Calculated properties

| formula | space group | case | theory | remark | result | experimental value |
|---|---|---|---|---|---|---|
| Si$_{3}$CGe$_{2}$ | Cm, no. 8 | - | DFT-PBE | - | density of states within about 0.4 eV of the Fermi level 0.082 states/eV per atom | - |
| cubic ZrN | - | N-site P (PN), 1 in 16 | DFT-r2SCAN | - | density of states within about 0.4 eV of the Fermi level 0.317 states/eV per atom | - |
| ordered MgAl$_{0.5}$In$_{0.5}$ | P2/m, no. 10 | neutral Al antisite on the Mg site (AlMg) (next to 4 Al, 2 In and 6 Mg), 32-atom cell | DFT-PBEsol | - | density of states within about 0.4 eV of the Fermi level 0.401 states/eV per atom | - |
| LiCa | P4/mmm, no. 123 | - | DFT-PBEsol | - | density of states within about 0.4 eV of the Fermi level 0.915 states/eV per atom; Drude plasma energy (mean over directions) 5.367 eV; Drude plasma energy (in the basal plane) 5.361 eV; Drude plasma energy (along c) 5.378 eV; resistivity times mean free path, ρλ (mean over directions) 11.11 10⁻¹⁶ Ω m²; resistivity times mean free path, ρλ (in the basal plane) 11.15 10⁻¹⁶ Ω m² | - |
| ordered W$_{0.75}$Mo$_{0.25}$STe | Pm, no. 6 | neutral missing S atom (VS) (site 4 of 4), 24-atom cell | r2SCAN+rVV10 | - | density of states within about 0.4 eV of the Fermi level 0.306 states/eV per atom | - |
| CuGaS$_{2}$ | Pmn2$_{1}$, no. 31 | S-site As (AsS) (next to 1 Cu and 3 Ga), 1 in 16 | r2SCAN+D4 | doubtful | density of states within about 0.4 eV of the Fermi level 0.120 states/eV per atom | - |
| HfZr$_{2}$N$_{3}$ | P$\bar{3}$m1, no. 164 | Zr-site Nb (NbZr) (site 2 of 3), 8.33% Nb | DFT-PBEsol | - | density of states within about 0.4 eV of the Fermi level 0.320 states/eV per atom | - |
| ordered Hf$_{1.5}$Zr$_{0.5}$CN | Pm, no. 6 | neutral missing N atom (VN) (next to 5 Hf and 1 Zr), 32-atom cell | DFT-PBEsol | - | density of states within about 0.4 eV of the Fermi level 0.235 states/eV per atom | - |
| TiNbSi$_{4}$ | Amm2, no. 38 | - | DFT-PBEsol | - | density of states within about 0.4 eV of the Fermi level 0.397 states/eV per atom | - |
| Hf$_{7}$ZrCN$_{7}$ | P1, no. 1 | N-site Cl (ClN) (site 4 of 7), 1 in 14 | DFT-PBEsol | - | density of states within about 0.4 eV of the Fermi level 0.251 states/eV per atom | - |
| In$_{2}$GaAl$_{3}$As$_{6}$ | C2/m, no. 12 | In-site Cd (CdIn), 1 in 6 | DFT-r2SCAN | - | density of states within about 0.4 eV of the Fermi level 0.343 states/eV per atom | - |
| NbWAl$_{10}$ | P312, no. 149 | - | DFT-PBE | doubtful | density of states within about 0.4 eV of the Fermi level 0.296 states/eV per atom | - |
| ordered TiTa$_{0.5}$Nb$_{0.5}$Ru$_{2}$ | P4/mmm, no. 123 | - | DFT-r2SCAN | - | density of states within about 0.4 eV of the Fermi level 0.763 states/eV per atom | - |
| Pt3TeSSe4 | Cm | I substituting for Se (site 1 of 4), 1 in 12 | r2SCAN+D3(BJ) | - | density of states within about 0.4 eV of the Fermi level 0.277 states/eV per atom | - |
| SrPd$_{3}$O$_{4}$ | Pm$\bar{3}$n, no. 223 | - | DFT-r2SCAN | - | density of states within about 0.4 eV of the Fermi level 0.188 states/eV per atom | - |
| Au$_{5}$Sn | R32, no. 155 | Au-site Pd (PdAu) (next to 10 Au and 2 Sn), 20% Pd | PW91 | - | density of states within about 0.4 eV of the Fermi level 0.335 states/eV per atom | - |
| CaMnSi | P4/nmm, no. 129 | - | MS2 | - | density of states within about 0.4 eV of the Fermi level 0.687 states/eV per atom; spin polarisation near the Fermi level -30.77 %; largest spin moment on one atom 2.322 μB | ordered moment 3.27 μB (powder, for Mn, neutron diffraction) |
| Hf$_{6}$CoBi$_{2}$ | P$\bar{6}$2m, no. 189 | - | DFT-PBE | - | density of states within about 0.4 eV of the Fermi level 0.727 states/eV per atom | - |
| S2 Te2 V1 W1 | P3m1 | - | DFT (LDA) | - | density of states within about 0.4 eV of the Fermi level 0.415 states/eV per atom; spin polarisation near the Fermi level -19.44 %; largest spin moment on one atom 0.556 μB | - |
| Au$_{7}$Cu | C2/m, no. 12 | - | DFT (LDA) | - | density of states within about 0.4 eV of the Fermi level 0.275 states/eV per atom | - |
| TiC | P6$_{3}$/mmc, no. 194 | - | r2SCAN+rVV10 | - | density of states within about 0.4 eV of the Fermi level 0.120 states/eV per atom | - |
| SnSi$_{2}$Ge$_{3}$ | P3m1, no. 156 | - | DFT-r2SCAN | - | density of states within about 0.4 eV of the Fermi level 0.050 states/eV per atom | - |
| vulcanite (CuTe) | Pmmn, no. 59 | - | PBE+D3(BJ) | - | density of states within about 0.4 eV of the Fermi level 0.369 states/eV per atom | - |
| Fe$_{4}$Co$_{3}$Pd | Im$\bar{3}$m, no. 229 | neutral Co antisite on the Pd site (CoPd), 32-atom cell | DFT (LDA) | doubtful | density of states within about 0.4 eV of the Fermi level 0.942 states/eV per atom | - |
| AuPb$_{4}$ | Ccce, no. 68 | - | WC | - | density of states within about 0.4 eV of the Fermi level 0.479 states/eV per atom | - |
| V$_{2}$AlC MAX phase | - | neutral C antisite on the Al site (C$_{\mathrm{Al}}$), 32-atom cell | DFT-r2SCAN | - | density of states within about 0.4 eV of the Fermi level 0.579 states/eV per atom | - |
| In$_{3}$Te$_{4}$ | R$\bar{3}$m, no. 166 | neutral interstitial Te (Te$_{\mathrm{i}}$), 28-atom cell | DFT (LDA) | - | density of states within about 0.4 eV of the Fermi level 0.341 states/eV per atom | - |
| Co$_{2}$NiSi$_{6}$ | P$\bar{3}$m1, no. 164 | Co-site Fe (FeCo), 25% Fe | AM05 | - | density of states within about 0.4 eV of the Fermi level 0.326 states/eV per atom | - |
| MgCu2-type SrAl$_{2}$ | Fd$\bar{3}$m, no. 227 | - | DFT-PBEsol | - | density of states within about 0.4 eV of the Fermi level 0.504 states/eV per atom | - |
| Si$_{3}$C | Imm2, no. 44 | Si-site B (BSi) (site 3 of 3), 1 in 24 | revPBE | - | density of states within about 0.4 eV of the Fermi level 0.131 states/eV per atom | - |
| ScVSi$_{2}$S$_{2}$ | P4mm, no. 99 | - | DFT-PBE | - | density of states within about 0.4 eV of the Fermi level 0.437 states/eV per atom | - |
| Al$_{4}$HfZrC$_{5}$ | Cm, no. 8 | C-site Cl (ClC) (site 5 of 5), 1 in 15 | DFT (LDA) | - | density of states within about 0.4 eV of the Fermi level 0.113 states/eV per atom | - |